Computed values

Task: estimate the rVV10 result for BiIn2Sb3Te9 (space group Cm).
Answer: density of states within about 0.4 eV of the Fermi energy 0.314 states/eV per atom

Task: estimate the DFT (r2SCAN) result for I incorporated on the S sublattice (site 3 of 3) in Cd3S2Te (space group Fdd2) (1/8 substitution).
Answer: a 8.743 Å, unit-cell parameter b 26.37 Å, cell parameter along the c axis 12.40 Å, mean distance between the dopant and its 4 nearest neighbours 3.058 Å and ΔV/V (per-atom volumes) 5.150 %

Q: What does DFT (PBEsol) give for As incorporated on the Cd sublattice in wurtz-stannite Ag2CdSiS4 (1/4 substitution)?
A: The total spin moment per cell is 1 μ_B and the largest local spin magnetic moment μ_spin is 0.279 μ_B.

Q: What does DFT (r2SCAN) give for Zr3Ti3SiAs2 (space group P-62m)?
A: The formation enthalpy is -1.06 eV atom⁻¹.

Task: estimate the DFT (r2SCAN) result for a neutral Au vacancy in Ba2AgAuSb2 (space group P-6m2) (24-atom cell, from the pure elements).
Answer: formation enthalpy 0.96 eV

Task: estimate the hybrid DFT (HSE06) result for Sn incorporated on the Al sublattice (site 4 of 4) in InAl2PAs2 (space group P3m1) (1/16 substitution) (remark: doubtful).
Answer: total spin moment per cell 0.500 μ_B and largest local spin magnetic moment μ_spin 0.089 μ_B

Task: estimate the DFT (r2SCAN) result for Ga substituting for Al in Cu2Sb-type MnAlGe (space group P4/nmm) (1 in 8).
Answer: energy of substitution 0.31 eV

Q: What does DFT (r2SCAN) give for the (100) surface of ScHfSn (space group P4/nmm) (10.5 Å film)?
A: The electron work function is 3.78 eV.

Task: estimate the DFT (PBEsol) result for the (110) CaYPt2 surface (space group Fm-3m) (7.3 Å thin film).
Answer: density of states within about 0.2 eV of the Fermi energy 0.507 states/eV per atom

Q: What does HISS give for the (010) Ga2BP3 surface (space group Cm) (16.3 Å thin film)?
A: The electron affinity χ is 4.71 eV.

Task: estimate the PBE0 result for HgCr2O4 (space group I41/amd).
Answer: calculated largest gap near E_F 3.552 eV, calculated energy separation between the highest filled and lowest empty states 3.552 eV and largest local spin magnetic moment μ_spin 2.483 μ_B
Experimentally, HgCr2O4 (Fd-3m) has an ordered moment of 1.74 μB (for Cr, assuming a single magnetic phase, at a low temperature, by neutron diffraction, on a polycrystal).

Task: estimate the optB86b-vdW result for the (10-10) In3PAs2 surface (space group P-3m1) (13.7 Å thin film) (remark: doubtful: it includes the strain energy of another functional's geometry).
Answer: γ_surf 0.85 J m-2

Task: estimate the SevenNet-0 (machine-learned potential) result for Rh2Co5Ni (space group R3m) (remark: without LO-TO splitting).
Answer: ω_max(Γ) 322 cm-1

Q: What does r2SCAN+D3(BJ) give for BiIn3Sb2Te9 (space group Cm)?
A: The average spacing between adjacent layers is 10.26 Å.

Q: What does optB88-vdW give for the (110) ZnSiSb2 surface (space group I-42d) (10.7 Å thin film) (remark: doubtful: it includes the strain energy of another functional's geometry)?
A: The γ_surf is 0.64 J m-2.

Task: estimate the DFT (PBEsol) result for the neutral B vacancy (4-fold site) in EuB3O6 (space group C2/c) (40-atom supercell, elemental reference states).
Answer: formation enthalpy 9.73 eV

Q: What does GAM give for the neutral Ti vacancy (site 1 of 3) in Rb2Ti6O13 (space group C2/m) (42-atom supercell, elemental reference states) (remark: doubtful: it includes the strain energy of another functional's geometry)?
A: The formation enthalpy is 10.83 eV.

Task: estimate the DFT (r2SCAN) result for the (001) Pb2RuBiO6 surface (space group P21/c) (12.5 Å thin film) (remark: not the ground state).
Answer: γ_surf 0.57 J m-2

Task: estimate the DFT (PBEsol) result for Sb incorporated on the Mn sublattice in Y2ZnMnO6 (space group C2/m) (1/4 substitution).
Answer: total spin moment per cell 8 μ_B and largest local spin magnetic moment μ_spin 2.260 μ_B

Task: estimate the DFT (PBEsol) result for the (10-10) surface of Hf5MoN6 (space group P-62m) (4.6 Å film).
Answer: density of states within about 0.2 eV of the Fermi energy 0.659 states/eV per atom

Task: estimate the hybrid DFT (HSE06) result for a neutral Co-on-Ru antisite (next to 4 Co, 2 Ge, 2 Ru and 6 Si) in Ru3Co3Ge2Si4 (space group Amm2) (36-atom cell).
Answer: density of states within about 0.4 eV of the Fermi energy 0.204 states/eV per atom, near-E_F spin polarization 28.44 %, total spin moment per cell 11.13 μ_B and largest local spin magnetic moment μ_spin 1.437 μ_B

Task: estimate the DFT (r2SCAN) result for the (110) Sr2V2O7 surface (space group C2/m) (17.6 Å thin film).
Answer: γ_surf 0.58 J m-2

Q: What does DFT (PBEsol) give for Ru2Ag3Cu3 (space group C2/m)?
A: The atomic volume is 13.9 Å3/atom.

Task: estimate the r2SCAN+D3(BJ)-ATM result for Cd substituting for Zn (site 1 of 2) in Mg5Zn3O8 (space group R-3m) (16.7% Cd).
Answer: calculated largest gap near E_F 1.930 eV and calculated energy separation between the highest filled and lowest empty states 1.930 eV